DFT results

compound & symmetry & system & theory & remark & result & lab value \\
\hline
SnNb2O6 & C2/c & - & DFT-r2SCAN & - & formation energy from the elements -2.6 eV per atom & - \\
sphalerite zinc(II) selenide & - & - & revPBE & - & isotropic shear modulus 26.4 GPa; isotropic modulus of elasticity E 67.8 GPa; aggregate Poisson's ratio 0.282; elastic stiffness c11 74.5 GPa; elastic stiffness c12 40.5 GPa; elastic stiffness c13 40.5 GPa & shear modulus = 29.1 GPa, Young's modulus = 69 GPa, Poisson's ratio = 0.28 (sphalerite, CVD material), C11 = 89.5 GPa (cubic, single crystal, 300 K, ultrasonic), C12 = 50.6 GPa (295 K, ultrasonic pulse echo) \\
MAX-phase AlNTi2 & - & - & PBE+D3 & - & cell volume per atom 13 A^3/atom & - \\
TiCoSn & F-43m & on the r2SCAN structure & RPA & - & binding energy per atom relative to free atoms 4.35 eV per atom & - \\
As2Na2OTi2 & I4/mmm, no. 139 & - & r2SCAN+D4 & - & cell parameter a 4.057 Å; c 15.148 Å & a = 4.07, c = 15.288 Å (anti-K2NiF4 type) \\
cubic BaSnO3 & Pm-3m & - & LAK & - & cell parameter a 4.171 Å & a = 4.116 Å (cubic) \\
pyrite-type manganese disulfide & - & - & r2SCAN0 & - & formation energy from the elements -0.9 eV per atom & formation enthalpy = -0.773 eV/atom (298 K) \\
full-Heusler GeRu2Ti & - & - & revPBE & - & formation energy from the elements -0.7 eV per atom & - \\
caesium arsenide (Cs3As) & P63cm, no. 185 & - & vdW-DF-cx & - & cell volume per atom 45 A^3/atom & volume = 46.77 Å³/atom (293 K, diffraction) \\
δ-tantalum mononitride & - & - & DFT-PBE & - & cell volume per atom 11 A^3/atom & TaN (P6/mmm): volume = 11.28 Å³/atom (diffraction) \\
half-Heusler IrMnSn & - & - & r2SCANh & in its own antiferromagnetic order & net spin moment 0.0 μB/atom & - \\
magnesium sulphide (MgS) & F-43m, no. 216 & based on the r2SCAN crystal structure & HISS & - & computed band-gap energy 5.1 eV & - \\
thiospinel CuS4V2 & - & - & r2SCAN0 & - & computed band-gap energy 1.1 eV & band gap = 0 eV (spinel, a metal, no gap) \\
RuO2 & P42/mnm & - & optB86b-vdW & - & spin moment per Ru atom 0.00 Bohr magnetons & - \\
strontium hexaferrite (SrFe12O19) & - & - & HSEsol & - & formation energy from the elements -1.9 eV per atom & - \\
hexagonal gallium(II) sulfide & - & - & RPBE & it relaxed far from the starting structure & ε∞ 4.77 & electronic permittivity = 6.7 (hexagonal, in the basal plane) \\
perovskite europium titanium oxide & Pm-3m, no. 221 & - & r2SCAN+D4 & - & isotropic shear modulus 116 GPa; isotropic modulus of elasticity E 291 GPa; aggregate Poisson's ratio 0.255; elastic stiffness c11 371 GPa; elastic stiffness c12 112 GPa; elastic stiffness c13 112 GPa & Young's modulus = 280 GPa (from the resonant ultrasound elastic moduli of Li et al.), C11 = 307.2 GPa (cubic perovskite, single crystal, 288 K, resonant ultrasound spectroscopy), C12 = 107.1 GPa (at 288 K, by resonant ultrasound spectroscopy, on a single crystal) \\
rock-salt barium selenide & - & - & revPBE & without LO-TO splitting & ω_max(Γ) 93 cm-1 & highest zone-centre phonon = 100 cm⁻¹ (infrared reflection TO mode) \\
α-InCl & P213 & - & HSEsol & - & formation energy from the elements -0.8 eV per atom & formation enthalpy = -44.6 kcal/mol (single crystal, 298 K) \\
sillenite-type Bi12GeO20 & - & - & BEEF-vdW & - & elastic stiffness c33 102 GPa; elastic stiffness c44 21.5 GPa; elastic stiffness c66 21.5 GPa & C44 = 25.52 GPa (single crystal) \\
colquiriite lithium calcium hexafluoroaluminate & - & - & HSEsol & - & computed band-gap energy 10.2 eV & band gap = 12.65 eV (single crystal, synchrotron VUV reflection and luminescence excitation spectra) \\
inverse spinel NFO & Imma, no. 74 & - & PBE0 & - & incompressibility 201 GPa & NiFe2O4 (Fd-3m): bulk modulus = 187.7 GPa (polycrystal, 298 K, adiabatic) \\
rock-salt potassium bromide & - & - & revPBE & - & εs 7 & static permittivity = 4.9 (B1, 100 Hz to 10 GHz) \\
dolomite (calcium magnesium carbonate) & - & - & optB86b-vdW & - & formation energy from the elements -2.3 eV per atom & formation enthalpy = -2326.3 kJ/mol (298.15 K) \\
KTP-type rubidium titanyl phosphate & - & - & optB86b-vdW & - & incompressibility 86 GPa & - \\
diamond (carbon) & - & - & PBE0 & - & frequency of the highest optical mode at Γ with LO–TO splitting 1375 cm-1 & zone-centre LO phonon = 1332.5 cm⁻¹ (diamond, TO and LO equal, Raman) \\
KTP-type rubidium titanyl arsenate & - & - & BLYP & - & formation energy from the elements -2.2 eV per atom & - \\
BaO11V6 & P63/mmc, no. 194 & - & rev-vdW-DF2 & - & formation energy from the elements -2.6 eV per atom & - \\
hexagonal cadmium selenide & - & - & r2SCAN+rVV10 & the highest of several in any direction & zone-centre longitudinal optic mode frequency 207 cm-1 & zone-centre LO phonon = 26.1 meV (bulk) \\
C15 ZrCr2 & Fd-3m & - & rev-vdW-DF2 & - & incompressibility 187 GPa & bulk modulus = 162 GPa (C15) \\
otavite (CdCO3) & R-3c & - & DFT-HSE06 & - & formation energy from the elements -1.4 eV per atom & formation enthalpy = -750.6 kJ/mol (otavite, 298 K) \\
rock-salt strontium selenide & - & - & r2SCAN+D3 & - & formation energy from the elements -2.4 eV per atom & formation enthalpy = -385.8 kJ/mol (298 K) \\